Formula & Space group & Theory & V/N [Å³ per atom] & experiment \\
\hline
PCl$_{4}$ & P2$_{1}$ & r2SCAN+D4 & 27.5 & - \\
Mn$_{3}$Co$_{2}$Si$_{3}$ & Pn$\bar{3}$m & GGA-PBE & 10.9 & - \\
Pb$_{3}$O$_{2}$(SO$_{4}$) & P2$_{1}$/m & r2SCAN+rVV10 & 16.0 & volume = 16.23 Å³/atom (diffraction) \\
ZnFe3O2(PO4)2 & C2 & r2SCAN+U & 11.2 & - \\
MnGeTe$_{2}$ & P4/nmm & r2SCAN+rVV10 & 28.3 & - \\
TiH3 & Pm-3n & r²SCAN & 5.7 & - \\
Mn6PtGa & P4/mmm & r²SCAN & 14.4 & - \\
rock-salt RaS & - & GGA-PBE & 36.4 & - \\